Compound, Symmetry, Case, Functional, Remark, Result, experiment
alpha-quartz-type ferric orthophosphate, P3_121, -, LDA, not the ground state, net magnetic moment μ 0.83 μB per atom, -
neodymium sesquioxide (Nd2O3), P-3m1, -, PET-OMat-S (machine-learned potential), -, mean atomic volume 15.7 Å³ per atom, Nd2O3 (P321): volume 15.35 Å³/atom (diffraction)
potassium hexafluororhodate(IV) (K2RhF6), P-3m1, -, AM05, -, net magnetic moment μ 0.11 μB per atom, -
Ge5C7, P3m1, at 1 GPa, r²SCAN+rVV10, -, DOS within ~0.4 eV of E_F 0.138 states/eV per atom, -
Hf2Ti6CN3, C2/m, "-4.5% uniaxial strain along [100], other dimensions held", r²SCAN, -, average distance from each atom to its closest neighbor 2.074 Å; minimum first-shell coordination distance d_min of Ti 2.050 Å; longest Ti bond length in the first coordination shell 2.142 Å, -
rock-salt germanium(II) selenide, Fm-3m, -, PET-OMat-S (machine-learned potential), -, polycrystalline shear modulus in the Voigt-Reuss-Hill approximation 31.67 GPa; E_VRH 78.01 GPa; c11 136.6 GPa; c12 4.37 GPa; c44 18.39 GPa; ν_H 0.232, -
TiPtS4, C2/m, at 3 GPa, HSE, -, calculated E_g 0.00 eV, -
cubic PbZrO3, Pm-3m, -, r²SCAN, -, average electron effective mass 0.29 m0, -
LiAlNb2O6, Pmm2, -, MACE-MPA-0 (machine-learned potential), -, mean atomic volume 12.2 Å³ per atom, -
ordered W0.5Mo0.5S1.5Se0.5, P3m1, -, GFN1-xTB (tight binding), doubtful: it relaxed to a cell whose proportions differ from the given one's by over 8%, mean atomic volume 17.7 Å³ per atom, -
PtCo2Si6, P-3m1, -, GGA-PBEsol, -, mean atomic volume 13.6 Å³ per atom, -
GaAl3B2N6, P3m1, -, PET-MAD-S 1.6 (machine-learned potential), -, c44 111.9 GPa, -
SrAg2, Imma, +3% biaxial strain in the (001) plane, PW91, -, calculated E_g 0.00 eV, -
HfMo5CN5, P3m1, -, BLYP, -, DOS within ~0.4 eV of E_F 0.418 states/eV per atom, -
Co4B3, C2/c, -, rev-vdW-DF2, -, calculated E_g 0.00 eV, -
AlB2N3, Cmc21, +3.6% shear strain between [010] and [001], GGA-PBE, -, E_strained − E_unstrained 7.143 meV/atom; shear stress component 8.634 GPa, -
ordered Ta0.8Nb0.2C, R-3m, -, r²SCAN, -, formation enthalpy -0.72 eV/atom, -
rock-salt tin antimonide, -, +2.4% biaxial strain in the (001) plane, GGA-PBEsol, -, density 6.782 g/cm3; average distance from each atom to its closest neighbor 3.028 Å; minimum first-shell coordination distance d_min of Sn 3.028 Å; longest Sn bond length in the first coordination shell 3.118 Å; lattice strain perpendicular to the (001) planes -0.553 %, "unstrained SnSb (B1, Fm-3m): density 6.94 g/cm³"
AgCu3Co2Bi2, R3m, -, GGA-PBEsol, -, formation enthalpy 0.34 eV/atom, -
ordered Zr0.5Ti0.5GeSi, C2, "+3% biaxial strain in the (001) plane, other dimensions held", rSCAN, -, DOS within ~0.2 eV of E_F 0.341 states/eV per atom, -
Ga5AlN3Sb3, R3, -, GGA-PBEsol, -, DOS within ~0.4 eV of E_F 0.363 states/eV per atom, -
ordered Y3In0.5Ga0.5N4, C2/m, +0.8% uniaxial strain along [010], LDA, -, hole effective mass (harmonic mean over directions) 0.662 m0; E_strained − E_unstrained 0.575 meV/atom; tension-positive uniaxial stress 1.852 GPa, -
AuHO, Aem2, -0.8% biaxial strain in the (100) plane, r²SCAN+D3(BJ), -, mean atomic volume 12.2 Å³ per atom, -
Pb2ZrNbO6, Fm-3m, -, GGA-PBEsol, -, calculated E_g 0.00 eV, -
W4Mo3, Fmm2, +2% uniaxial strain along [010], GGA-PBEsol, -, unit cell dimension a 3.133 Å; unit cell dimension b 4.537 Å; cell length c 30.93 Å; density 15.46 g/cm3; average distance from each atom to its closest neighbor 2.705 Å; minimum first-shell coordination distance d_min of W 2.703 Å, -
Sm2Cr3Ge5, C2/c, -, GGA-PBE, -, unit cell dimension a 13.95 Å; unit cell dimension b 9.990 Å; cell length c 5.775 Å; conventional unit-cell parameter β 114.4 degrees, -
In2NAs, R3m, +2% uniaxial strain along [0001], GGA-PBEsol, -, mean atomic volume 21.4 Å³ per atom, -
CsYAg8, C2/m, -, PET-OMat-S (machine-learned potential), -, formation enthalpy 0.03 eV/atom, -
ordered Cd0.5Zn0.5S, P3m1, -, CHGNet 0.3.0+D3(BJ) (machine-learned potential), without LO-TO splitting, ω_max(Γ) 292 cm⁻¹, -
magnesium cobaltite (MgCo2O4), Pmmn, -3.6% biaxial strain in the (100) plane, r²SCAN+rVV10, -, E_strained − E_unstrained 31.49 meV/atom; avg. in-plane stress (+ = tension) -15.62 GPa, -
MoVTe4, P-6m2, -, r²SCAN, doubtful: it includes the strain energy of another functional's geometry, formation enthalpy -0.36 eV/atom, -
MoSSe, P3m1, -, HSE06@PBE, -, calculated E_g 0.98 eV, "MoSSe (P3m1): band gap 1.96 eV (film, 1 layer, 13 K, scanning tunnelling spectroscopy)"